Simulation summary

trigonal GaAl2N3 (P-3m1, No. 164)
functional: r²SCAN
volume: 8.6 Å³/atom

trigonal ZrTiSi2O8 (P321, No. 150), P321 ordered phase, 100% dissimilar pairs
functional: GGA-PBE
volume: 19.8 Å³/atom

orthorhombic MgNi2O3 (Immm, No. 71)
functional: PBE+U
volume: 9.4 Å³/atom

hexagonal PbHgSe2 (P-6m2, No. 187)
functional: r2SCAN+rVV10
volume: 35.7 Å³/atom

rhombohedral Si2CGe (R3m, No. 160)
functional: GGA-PBE
volume: 15.4 Å³/atom

triclinic SnGeS3Se (P1, No. 1), under biaxial strain of -1.5% in the (001) plane
functional: r²SCAN
volume: 27.2 Å³/atom

orthorhombic TiMoN (Imma, No. 74), +0.5% strain applied along the [010] axis
functional: GGA-PBEsol
volume: 11.8 Å³/atom

post-perovskite calcium iridate, 4 GPa
functional: PET-OMat-S (machine-learned potential)
volume: 11.4 Å³/atom
experiment: CaIrO3 (Cmcm) at ambient pressure: volume 11.34 Å³/atom (diffraction)

tetragonal ordered TlCl0.5Br0.5 (P4/mmm, No. 123)
functional: MACE-MPA-0 (machine-learned potential)
volume: 31.7 Å³/atom

cubic K2GaBO4 (F-43m, No. 216), 5 GPa
functional: DFT-LDA
volume: 13.0 Å³/atom

tetragonal CoNi3CuAl5 (P4mm, No. 99)
functional: r²SCAN
volume: 11.9 Å³/atom

Sc2O3 (R-3), at 4 GPa
functional: PET-MAD-S 1.6 (machine-learned potential)
volume: 11.9 Å³/atom
experiment: Sc2O3 (Ia-3) at ambient pressure: volume 11.80 Å³/atom (diffraction)